DFT results

Task: estimate the DFT (PBEsol) result for the (10-12) face of TiTa4N6 (P6322).
Answer: work function 3.60 eV

Q: What does r²SCAN+D4 give for PtO2 (platinic oxide) (R-3m)?
A: The magnetic moment is 0.00 μB per atom.

Q: What does r2SCAN meta-GGA give for Sc2Tc3Si (P63/mmc)?
A: The phonon-limited resistivity at 300 K along the best direction in r2SCAN is 24.66 μΩ cm, the ratio of the highest to the lowest resistivity by direction in r2SCAN is 1.32, the phonon-limited resistivity at 77 K by Ziman's formula in r2SCAN is 3.30 μΩ cm, the rise of the phonon-limited resistivity with temperature at 300 K in r2SCAN is 0.377 % per K, the Drude lifetime of the electrons at 300 K in r2SCAN is 11.6 fs and the plasma energy in r2SCAN is 3.96 eV.

Q: What does r2SCAN meta-GGA give for LiCaTiTaO6 (R3)?
A: The density is 5.49 g/cm³, the energy above competing phases is 47 meV/atom and the cohesive energy is 6.49 eV/atom.

Task: estimate the r²SCAN+rVV10 result for (ClF2)(BF4) (difluorochlorine(III) tetrafluoroborate) (Amm2).
Answer: formation energy -1.87 eV per atom
Experimentally, (ClF2)(BF4) (phase not stated) has a formation enthalpy of -333.3 kcal/mol, or -1.807 eV/atom (298 K).

Task: estimate the HSE06 hybrid DFT result for Gd2W3O12 (P213) (remark: without LO-TO splitting).
Answer: highest zone-center phonon 1032 cm⁻¹

Q: What does a thermal average over PBEsol's bands (fitted to HSE06's) give for Mg5CdS6 (C2/m)?
A: The holes' conductivity mass on HSE06's bands is 0.638 mₑ.

Task: estimate the r²SCAN+U result for Zn2FeF6 (C2/m).
Answer: Debye mean of the sound speeds 2.29 km/s, highest sound speed in any direction 5.90 km/s, lowest sound speed in any direction 1.42 km/s, acoustic impedance of a polycrystal 19.9 MRayl and least lattice thermal conductivity at 300 K by Cahill's model 0.84 W/(m K)

Q: What does r2SCAN meta-GGA give for BeWO4 (beryllium tungstate) (F-43m)?
A: The density is 3.58 g/cm³, the energy above competing phases is 45 meV/atom and the cohesive energy is 6.34 eV/atom.

Task: estimate the r2SCAN meta-GGA result for Fe2Ga (Immm).
Answer: formation energy -0.06 eV per atom

Task: estimate the r2SCAN meta-GGA result for the (100) face of CaGa2N2 (Pnnm).
Answer: ionization energy 3.76 eV

Task: estimate the HSE06 with independent particles result for LiBiS2 (I41/amd).
Answer: electronic permittivity by independent particles on HSE06's bands 13.62 and absorption coefficient at 248 nm on HSE06's bands 113.24 per μm

Q: What does PBE0 give for BaSiO2(CN2) (Cm) (remark: without LO-TO splitting)?
A: The highest zone-center phonon is 2217 cm⁻¹.

Task: estimate the r2SCAN meta-GGA result for Mg2Al2O5 (P-3m1).
Answer: volume 10.1 Å³ per atom

Q: What does r2SCAN meta-GGA give for CoFeN2 (P-4m2)?
A: The volume is 10.2 Å³ per atom.

Q: What does r2SCAN meta-GGA give for the (10-11) face of MnB4 (manganese tetraboride) (P63/mmc)?
A: The work function is 4.96 eV.

Task: estimate the HSE06 hybrid DFT result for WOs2Zn (Fm-3m).
Answer: calculated band gap 0.00 eV

Q: What does r²SCAN+rVV10 give for PbYBiZrO6 (P2/c)?
A: The density is 7.63 g/cm³, the energy above competing phases is 60 meV/atom and the cohesive energy is 5.95 eV/atom.

Task: estimate the r²SCAN's bands fitted to HSE06's (with spin-orbit coupling) result for CuAuSiTe3 (P21) (temperature: 600, bands: hse06, carriers: electrons, doping: 19).
Answer: band gap of the bands used, in HSE06 with spin-orbit coupling 0.65 eV

Task: estimate the r2SCAN meta-GGA result for KBO2 (potassium metaborate) (R-3c).
Answer: volume 14.2 Å³ per atom
Experiment gives KBO2 (R-3c) a volume of 14.37 Å³/atom (diffraction).

Q: What does r²SCAN+rVV10 give for the (001) face of LiIn3AlAs3Se2 (Imm2) (remark: may be polar)?
A: The surface energy is 1.00 J/m².

Task: estimate the r2SCAN meta-GGA result for the (3-1-21) face of Ag3Au3In (R3).
Answer: surface energy 0.82 J/m²

Q: What does r2SCAN meta-GGA give for the (100) face of Li3Hg (Pm-3m)?
A: The surface energy is 0.57 J/m².

Q: What does r2SCAN meta-GGA give for KCo2Sb2 (I4/mmm)?
A: The bulk modulus is 28 GPa.

Task: estimate the perturbation theory (r²SCAN) result for Hg2CdZnTe4 (I-42m) (temperature: 600, bands: hse06, carriers: holes, doping: 19).
Answer: electronic permittivity, as AMSET was given it 10.6

Q: What does r2SCAN meta-GGA give for LiBa4Ge2ON5 (P-1)?
A: The bulk modulus is 70 GPa.

Q: What does Boltzmann equation in r²SCAN+rVV10 give for Ag2Sn2Ge3P6 (I-42m) (temperature: 300)?
A: The mean width of the phonons, as a share of their frequency, at 300 K by the Boltzmann equation in r2SCAN is 1.24 % and the share of the lattice thermal conductivity that is tunnelling between modes at 300 K by the Boltzmann equation in r2SCAN is 10.92 %.

Task: estimate the r²SCAN+rVV10 result for CaI2 (calcium diiodide) (P-3m1) (temperature: 300).
Answer: lattice thermal conductivity along c at 300 K by the Boltzmann equation in r2SCAN 0.71 W/(m K)

Q: What does r²SCAN+U give for Ca3Cu2O5 (Immm)?
A: The bulk modulus is 128 GPa.

Q: What does r2SCAN meta-GGA give for CaMgSn3O8 (P63mc)?
A: The density is 5.28 g/cm³ and the cohesive energy is 4.99 eV/atom.

Q: What does G0W0@r²SCAN give for Ge5Se6 (C2/m)?
A: The narrowing of the bands at the Fermi level by G0W0 from r2SCAN is 0.00 %, the occupied bandwidth by G0W0 from r2SCAN is 9.32 eV and the quasiparticle weight Z at the Fermi level by G0W0 from r2SCAN is 0.71.

Task: estimate the r2SCAN meta-GGA result for Ta7Ru5 (P-3m1) (remark: the magnetic order is undecided).
Answer: magnetic moment 0.07 μB per atom